Calculated properties

We ran DFT-r2SCAN on β′-AgCd and found that its density of states N(E) averaged over approximately EF ± 0.2 eV is 0.245 states/eV per atom, its mean carrier speed at the Fermi energy is 15.10 10⁵ m/s, its modulus of rigidity (Hill average) is 20.55 GPa, its E_Hill is 57.20 GPa, its C11 is 93.00 GPa and its C12 is 85.93 GPa.
When Pb3Au2O5F2 (space group I4/mmm) is calculated with SevenNet-l3i5 (machine-learned potential) (remark: doubtful: it relaxed to a cell whose proportions differ from the given one's by over 8%; without LO-TO splitting), the highest Γ-point phonon frequency is 546 cm-1.
We ran DFT-PBEsol on the tantalum niobium vanadium nitride Ta3Nb3V2N8 (space group P3m1, trigonal) (-2.4% (0001) biaxial strain, out-of-plane dimension fixed) and found that its mean NN distance is 2.135 angstrom, its shortest center-to-vertex distance in the N coordination polyhedron is 2.067 angstrom and its d_max from N to its first coordination shell is 2.179 angstrom.
We ran DFT-PBE on the magnesium cadmium zinc oxide Mg3CdZn2O6 (space group P3m1, trigonal) (uniaxial ε_[11-20] = +1%, ε⊥ = 0) and found that its mean NN distance is 2.016 angstrom, its shortest center-to-vertex distance in the Cd coordination polyhedron is 2.166 angstrom and its d_max from Cd to its first coordination shell is 2.274 angstrom.
When zinc-blende boron phosphide (space group F-43m, cubic) is calculated with DFT-PBEsol (remark: without LO-TO splitting), the highest Γ-point phonon frequency is 810 cm-1. In experiments on it, the highest zone-centre phonon is 794 cm⁻¹ (zinc blende, 300 K, Raman scattering).
When rhombohedral antimony (space group R-3m, rhombohedral) (-2.25% [1-100] uniaxial strain) is calculated with DFT-r2SCAN, the lowest optical phonon frequency at Γ (imaginary shown as negative) is 105.6 cm-1.
We ran DFT-PBE on gamma'-MoC (space group P63/mmc) and found that its density of states N(E) averaged over approximately EF ± 0.2 eV is 0.339 states/eV per atom.
We ran DFT (LDA) on ZrWMo2Se2Te6 (space group Pm) (at 8 GPa) and found that its density of states N(E) averaged over approximately EF ± 0.4 eV is 0.419 states/eV per atom.
When ordered Ga0.5Al0.5N (space group P3m1, trigonal) is calculated with GW (G₀W₀@PBE), the calculated minimum direct energy gap is 4.530 eV.
When BaSrZrSnO6 (space group F-43m) (+2.4% biaxial strain in the (001) plane, other dimensions held) is calculated with HSE06@PBE, the calculated electronic band gap is 5.56 eV.
When intermetallic AuAg3Sn4 (space group P2/m, monoclinic) (constrained to the AuCu3Sn4 lattice) is calculated with DFT-PBE, the density of states N(E) averaged over approximately EF ± 0.2 eV is 0.286 states/eV per atom.
We ran DFT-PBE on a two-dimensional crystal of SnSSe and found that its effective mass of electrons is 0.35 m0.
We ran DFT-PBEsol on the aluminum indium gallium oxide AlInGa2O6 (space group R3, rhombohedral) (constrained to the ScInGa2O6 lattice) and found that its effective mass of electrons is 0.21 m0.
We ran DFT-PBEsol on barium iron niobate (space group I4/mmm, tetragonal) and found that its magnetic moment is 0.49 μB/atom.
When a two-dimensional crystal of Sn2PtSSe5 is calculated with PBE0@PBE, the calculated minimum direct energy gap is 2.559 eV.
When RuRh (space group R-3m) (-0.75% biaxial strain in the (11-20) plane) is calculated with DFT-r2SCAN (remark: doubtful: the average over energy may be far from the value at the Fermi level itself, and can even change the other way), the density of states N(E) averaged over approximately EF ± 0.2 eV is 0.975 states/eV per atom.
We ran TPSS on Ag2TaNbO6 (space group R3) and found that its directionally averaged hole effective mass (harmonic mean) is 1.734 m0.
When the palladium silicide Pd3Si2 (space group P-6m2, hexagonal) is calculated with DFT-PBEsol, the crystal density is 8.224 g/cm3, the mean NN distance is 2.479 angstrom, the lattice constant a is 3.979 angstrom, the unit-cell edge length c is 5.528 angstrom and the ⟨d⟩ from the Pd site to its 11 NNs is 2.679 angstrom.
When Ba2AlTaO6 (space group P4/mmm) is calculated with DFT-PBE, the lattice constant a is 4.032 angstrom, the unit-cell edge length c is 8.090 angstrom, the crystal density is 7.303 g/cm3 and the mean NN distance is 2.148 angstrom.
We ran GW (G₀W₀@PBE) on potassium selenide (space group Fm-3m, cubic) (constrained to the Rb2Se lattice) and found that its calculated minimum direct energy gap is 3.389 eV.
We ran HSE06@PBE on MgCd2ZnS4 (space group P3m1) (-1% uniaxial strain along [1-100]) and found that its calculated electronic band gap is 2.44 eV.
When cubic SrMoO3 (space group Pm-3m) is calculated with DFT-PBE, the cell volume per atom is 12.8 A^3/atom.
When PbHgSeTe (space group R3m, rhombohedral) is calculated with DFT (LDA), the formation energy is -0.17 eV/atom.
We ran DFT-r2SCAN on the niobium selenide Nb2Se3 (space group P2_1/m, monoclinic) and found that its cell volume per atom is 20.6 A^3/atom. In the lab, it shows a volume of 20.02 Å³/atom (diffraction).